| compound | symmetry | case | theory | result | lab value |
|---|---|---|---|---|---|
| V₄Pd | No. 69 | at 4 GPa | HSE | calculated bandgap energy 0.0 eV | - |
| CsAgO₂ | No. 47 | - | GGA-PBEsol | hole effective mass (harmonic mean over directions) 1.807 m_e; shear modulus (VRH average) 21.67 GPa; Hill-averaged Young's modulus 56.09 GPa; Poisson's ratio from the Hill-averaged bulk and shear moduli 0.294; longitudinal wave velocity of the polycrystalline aggregate 3.541 km/s | - |
| ZrSi2-type hafnium digermanide | - | +1% [001] uniaxial strain | r²SCAN | a-axis lattice constant 3.770 Å; unit-cell parameter b 14.97 Å; unit-cell edge length c 3.781 Å; density ρ 10.07 g/cc; average distance from each atom to its closest neighbor 2.675 Å; distance from hafnium to the closest atom in its first coordination shell 2.761 Å | HfGe2 (Cmcm): a = 3.815, b = 15.004, c = 3.78 Å (diffraction, on the paper's own axes) |
| InGaAl2N3P | Ima2 | - | HSE | calculated bandgap energy 0.7 eV | - |
| Pt₅S₃Se₆Te | No. 156 | +2.25% (0001) biaxial strain, out-of-plane dimension fixed | rev-vdW-DF2 | calculated bandgap energy 0.0 eV | - |
| Sc3CoAg2 | P4/mmm | +2.25% biaxial strain in the (001) plane, other dimensions held | GGA-PBEsol | density of electronic states g(E) within roughly 0.2 eV on either side of the Fermi level 0.856 states/eV per atom; near-EF spin polarization 0.36 %; maximum spin magnetic moment on a single atom 0.761 μB; E_MAE (easy axis > 0) 0.008 meV per atom; K_MCA (> 0 for an easy axis) 0.070 MJ/m³; μ_orb of the most magnetic element 0.046 μB | - |
| ordered PbS₀.₂Se₀.₈ | No. 87 | - | PET-OMat-S (machine-learned potential) | C44 13.39 GPa; Poisson's ratio from the Hill-averaged bulk and shear moduli 0.282; longitudinal wave velocity of the polycrystalline aggregate 3.122 km/s; polycrystalline transverse sound velocity 1.720 km/s; ΘD (elastic) 184.9 K | - |
| TaNb₅P₆ | No. 146 | - | GGA-PBEsol | formation energy from the elements -0.2 eV/atom | - |
| TaW₃S₇Se | No. 156 | - | r²SCAN+D3(BJ) | density ρ 7.712 g/cc; average distance from each atom to its closest neighbor 2.430 Å; a-axis lattice constant 3.224 Å; unit-cell edge length c 24.78 Å; mean bond length between the Ta site and its 6 nearest neighbours 2.443 Å | - |
| Cd₄Zn₃S₂Se₅ | No. 160 | - | r²SCAN | density of electronic states g(E) within roughly 0.4 eV on either side of the Fermi level 0.193 states/eV per atom | - |
| La₄WAs₂Te | No. 10 | - | r²SCAN | bulk modulus 62 GPa | - |
| Sc₄Pd₃Zn | No. 123 | - | BEEF-vdW | bulk modulus 95 GPa | - |